First-principles data

Task: estimate the r²SCAN result for orthorhombic Ba3 O7 Ti2 (space group Fmm2) (remark: doubtful).
Answer: hole mass (harmonic mean over directions) 1.478 m_e

Task: estimate the GGA-PBEsol result for monoclinic Co1 Fe1 (space group P2₁/m).
Answer: formation energy 0.02 eV per atom

Task: estimate the mBJ result for perovskite magnesium metagermanate (space group Pnma) (+3% uniaxial strain along [001], other dimensions held).
Answer: electron effective mass 0.45 electron masses

Q: What does r²SCAN give for trigonal ordered Hg₀.₅Zn₀.₅Se (space group P3m1) (-1.6% biaxial strain in the (10-10) plane)?
A: The computed smallest direct gap is 0.257 eV.

Q: What does MACE-MPA-0 (machine-learned potential) give for orthorhombic Co1 Fe7 (space group Cmmm) (remark: without LO-TO splitting)?
A: The highest zone-center phonon is 272 cm⁻¹.

Task: estimate the PW91 result for tetragonal Bi1 O2 Sc1 Te1 (space group I4mm).
Answer: computed smallest direct gap 1.665 eV

Q: What does PBE+D3(BJ) give for monoclinic As3 Bi1 Se1 Te5 (space group Cm)?
A: The density is 6.828 g/cm³, the mean distance to the nearest neighbour is 2.713 Å, the lattice constant a is 14.47 Å, the lattice constant b is 4.058 Å, the lattice constant c is 9.596 Å and the β of the conventional cell is 96.51 °.

Task: estimate the PBE0@PBE result for tetragonal Hf5 N8 Si1 (space group I4̄).
Answer: computed smallest direct gap 3.410 eV

Task: estimate the PBE+D3(BJ) result for Al4Se3S (space group P3m1) (-0.5% biaxial strain in the (0001) plane) (remark: without LO-TO splitting).
Answer: highest zone-center phonon 475 cm⁻¹

Task: estimate the PET-OMat-S (machine-learned potential) result for tetragonal Fe2 Pt1 Ru1 (space group P4/mmm) (+1% biaxial strain in the (001) plane, other dimensions held).
Answer: energy relative to the unstrained cell 2.809 meV/atom and mean in-plane stress, positive in tension 3.318 GPa

Q: What does GGA-PBEsol give for rock salt cesium fluoride (+3% biaxial strain in the (001) plane)?
A: The lowest optical phonon at the zone centre (negative if imaginary) is 78.24 cm⁻¹.

Task: estimate the PBE+D3(BJ) result for Zr3TaS8 (space group P2/m) (on the lattice of Zr3TaSe8) (remark: doubtful: the average over energy may be far from the value at the Fermi level itself, and can even change the other way).
Answer: density of states within about 0.4 eV of the Fermi level 0.297 states/eV per atom

Q: What does r²SCAN give for MnZnO3 (space group R32)?
A: The computed band gap is 1.84 eV.

Task: estimate the PET-OMAD-S (machine-learned potential) result for hexagonal ordered Ta₀.₅Nb₀.₅P (space group P6̄).
Answer: lowest optical phonon at the zone centre (negative if imaginary) -27.47 cm⁻¹

Q: What does GGA-PBEsol give for monoclinic Ge1 Hf1 N8 Pb2 Si2 (space group Cm) (on the lattice of Sn2HfGeSi2N8)?
A: The computed smallest direct gap is 0.644 eV.

Task: estimate the GGA-PBEsol result for Sc3BTl (space group Pm-3m).
Answer: computed band gap 0.00 eV

Task: estimate the WC result for rhombohedral tribarium tungstate (space group R3̄) (remark: doubtful).
Answer: hole mass (harmonic mean over directions) 3.745 m_e

Task: estimate the GGA-PBEsol result for tetragonal erbium niobate (space group I4̄m2) (+2% biaxial strain in the (001) plane, other dimensions held).
Answer: mean distance to the nearest neighbour 2.025 Å, shortest distance from Nb to its first shell of neighbours 1.957 Å and longest distance from Nb to its first shell of neighbours 2.055 Å

Q: What does PET-OMAD-S (machine-learned potential) give for orthorhombic Mg1 S1 Se1 Sn1 (space group Pmm2)?
A: The volume is 22.6 Å³ per atom.

Q: What does GGA-PBEsol give for hexagonal ordered Ta₀.₅Nb₀.₅N (space group P6̄m2) (+3.6% uniaxial strain along [1-100])?
A: The volume is 10.9 Å³ per atom.

Q: What does LDA give for alpha-Sn (space group Fd-3m)?
A: The volume is 33.7 Å³ per atom.
Experiment gives Sn (Fd-3m) a volume of 34.19 Å³/atom (diffraction).

Q: What does GGA-PBEsol give for rhombohedral Al1 Ga1 O3 (space group R3c)?
A: The computed band gap is 3.87 eV.
Measurements on Al1 Ga1 O3 (alloy, R-3c) find a band gap of 6.45 eV (film, XPS energy-loss onset).

Task: estimate the SCAN result for millerite (nickel(II) sulfide).
Answer: density of states within about 0.2 eV of the Fermi level 0.422 states/eV per atom

Q: What does GGA-PBE give for a free-standing 2D crystal of zirconium disulfide (-1% biaxial strain in its plane)?
A: The electron affinity is 5.32 eV.

Q: What does GGA-PBEsol give for tetragonal Ca2 Cl7 Rb3 (space group I4/mmm) (-2% biaxial strain in the (110) plane)?
A: The electron effective mass is 0.43 electron masses.

Q: What does GFN1-xTB (tight binding) give for monoclinic ordered W₀.₅Mo₀.₅SSe (space group Cm) (+2.4% uniaxial strain along [001])?
A: The hole mass (harmonic mean over directions) is 0.862 m_e, the energy relative to the unstrained cell is 4.773 meV/atom and the uniaxial stress, positive in tension is 3.440 GPa.

Task: estimate the GGA-PBEsol result for rock salt cadmium telluride.
Answer: bulk modulus 65 GPa
When CdTe (Fm-3m) is measured, the bulk modulus is 68.7 GPa (6-coordinate, high-pressure phase).

Task: estimate the GGA-PBEsol result for rhombohedral La1 O6 Sc2 Y1 (space group R32) (remark: doubtful: it includes the strain energy of another functional's geometry).
Answer: formation energy -3.55 eV per atom

Q: What does PET-OMat-S (machine-learned potential) give for trigonal ordered In₀.₇₅Ga₀.₂₅N (space group P3m1) (-0.8% uniaxial strain along [0001])?
A: The energy relative to the unstrained cell is 0.637 meV/atom and the uniaxial stress, positive in tension is -1.642 GPa.

Q: What does optB88-vdW give for rhombohedral germanium monosulfide (space group R3m)?
A: The lowest optical phonon at the zone centre (negative if imaginary) is 123.9 cm⁻¹.

Q: What does rev-vdW-DF2 give for CdSMoO6 (space group P-421m)?
A: The formation energy is -1.54 eV per atom.

Task: estimate the GFN1-xTB (tight binding) result for 57R-silicon carbide (space group R3m).
Answer: volume 11.3 Å³ per atom
In experiments on SiC (P3m1), the volume is 10.34 Å³/atom (diffraction).